Simulation summary

compound	symmetry	case	method	remark	result	expt.
BSi₂Sb	I-42d	-	PBEsol	-	ΔE_f 0.13 eV atom⁻¹	-
NbVO₅	Pmn2₁	-	r2SCAN	-	distance from vanadium to the furthest atom in its first coordination sphere 1.749 Å	-
YPt₂Au₃	Imm2	-	r²SCAN+SOC	-	ΔE_f -0.64 eV atom⁻¹	-
MoO₃	P6₃	-	HSE06	without LO-TO splitting	maximum zone-center phonon frequency (no LO-TO splitting) 1027 cm⁻¹	MoO3 (Pnma): highest zone-centre phonon 996 cm⁻¹ (298 K, b_u Mo-O1 stretch, infrared spectroscopy)
ordered PbSe₀.₂₅Te₀.₇₅	P4/mmm	+3% biaxial strain in the (110) plane	mTASK	-	computed band gap 1.40 eV	-
ZnZrF₆	R-3	-1.6% uniaxial strain along [0001]	PBEsol	-	static relative permittivity 7.2	-
WSTe	R3m	+2% biaxial strain in the (0001) plane	BEEF-vdW	-	strain energy 10.20 meV/atom; average in-plane normal stress (+ tensile, − compressive) 3.479 GPa	-
TiFe₂Co₂Au	Imm2	-1% biaxial strain in the (001) plane	MVS	doubtful	magnetization M 1.21 μB per atom	-
Ba₂Zn₂SiPb	P-6m2	-	HSE06	without LO-TO splitting	maximum zone-center phonon frequency (no LO-TO splitting) 213 cm⁻¹	-
K2NaBi	P63/mmc	-3% biaxial strain in the (0001) plane, other dimensions held	PBEsol	doubtful: the gap is so narrow that the bands may be crossed or inverted	computed band gap 0.03 eV	-
Ni₂Sn	Fd-3m	-	SevenNet-l3i5 (machine-learned potential)	-	B_0 141 GPa	-
Mg₂As₂O₇	C2/m	at 15 GPa	PBEsol	without LO-TO splitting	maximum zone-center phonon frequency (no LO-TO splitting) 1053 cm⁻¹	Mg2As2O7 (C2/m) at ambient pressure: highest zone-centre phonon 1006 cm⁻¹ (powder, highest infrared absorption maximum)
Zr3NbZn2	P4/mmm	-	AM05	-	D(E) averaged from about 0.2 eV below to about 0.2 eV above E_F 0.881 states/eV per atom	-
CdZn₂S₃	I-4m2	-	PBEsol	-	isotropic shear modulus μ (Hill approximation) 26.97 GPa; Hill Young's modulus E_H 71.97 GPa; elastic stiffness coefficient c11 115.8 GPa; elastic stiffness coefficient c12 37.51 GPa; elastic stiffness coefficient c13 62.03 GPa	-
AuGaTe₂	I-42d	-	PBEsol	without LO-TO splitting	maximum zone-center phonon frequency (no LO-TO splitting) 199 cm⁻¹	-
VRuAs	F-43m	-	TASK	-	computed band gap 0.54 eV	-